Computed values

| Compound | Symmetry | Case | expt. | Functional | Remark | Result |
|---|---|---|---|---|---|---|
| HfZrS4 | - | sheet, +1.5% biaxial strain in its plane | - | PBE | - | ionisation energy 6.74 eV |
| MgSc₂SnO₆ | Imm2 | - | - | r2SCAN | - | effective mass of electrons 0.44 mₑ |
| CoPbH₃ | Cmcm | +2.4% (010) biaxial strain | - | LDA | - | cell volume per atom 10.8 Å³ per atom |
| InSe | - | sheet | - | LAK | - | ionisation energy 6.28 eV |
| Sb2SeTe2 | R3m | +1.6% biaxial strain in the (0001) plane | unstrained Sb2SeTe2 (alloy, R-3m): band gap 0.24 eV (300 K, infrared transmission) | HSE06@PBE | doubtful: the gap is so narrow that the bands may be crossed or inverted | calculated E_gap 0.10 eV |
| alpha′-CoFe | - | +2% equibiaxial strain in (001), other strain components zero | unstrained CoFe (Pm-3m): saturation moment per atom 2.4 μB (nearly complete atomic order) | r2SCAN+rVV10 | - | total magnetic moment per atom 2.42 μB/atom |
| B₂PAs | P-4m2 | - | - | PBEsol | - | calculated E_gap 0.91 eV |
| ZrTaC₂ | R-3m | uniaxial [0001] strain of +1% | - | PBEsol | - | average Poisson strain -0.244 % |
| CaB6 | Pm-3m | - | highest zone-centre phonon 1279 cm⁻¹ (powder, Raman at ambient pressure) | PET-OMAD-S (machine-learned potential) | without LO-TO splitting | ω_max(Γ) 1257 cm-1 |
| PtAg2Cu3 | P4mm | - | - | PET-OMat-S (machine-learned potential) | without LO-TO splitting | ω_max(Γ) 226 cm-1 |
| orthorhombic Ag₂SO₄ | - | - | - | PBEsol | - | effective mass of electrons 0.47 mₑ |
| BaS | Fm-3m | using the PbS cell parameters | unstrained BaS (phase not stated): band gap 3.81 eV (2 K, indirect, X-Γ) | HSE06 | - | calculated E_gap 2.70 eV |
| Si₃C₅ | - | isolated sheet, in-plane εxx = εyy = +1.6% | - | PBE | - | E_strained − E_unstrained 8.462 meV atom⁻¹; average in-plane stress (tensile positive) 4.219 N/m |
| ordered Mg₀.₈Zn₀.₂O | I4/m | - | - | PBE | - | unit cell dimension a 6.748 angstrom; c-axis lattice parameter 4.262 angstrom; density 4.152 g/cc; average nearest-neighbor distance ⟨dNN⟩ 2.114 angstrom |
| ordered CdSe₀.₂₅Te₀.₇₅ | P3m1 | -2% (0001) biaxial strain | - | PBE | - | cell volume per atom 34.2 Å³ per atom |
| CaPbSn₂O₆ | P4/mmm | - | - | MACE-MPA-0 (machine-learned potential) | - | Voigt–Reuss–Hill shear modulus 80.96 GPa; modulus of elasticity (Hill average) 205.6 GPa; single-crystal elastic constant C11 274.9 GPa; single-crystal elastic constant C12 86.95 GPa; single-crystal elastic constant C13 84.75 GPa; single-crystal elastic constant C33 275.5 GPa |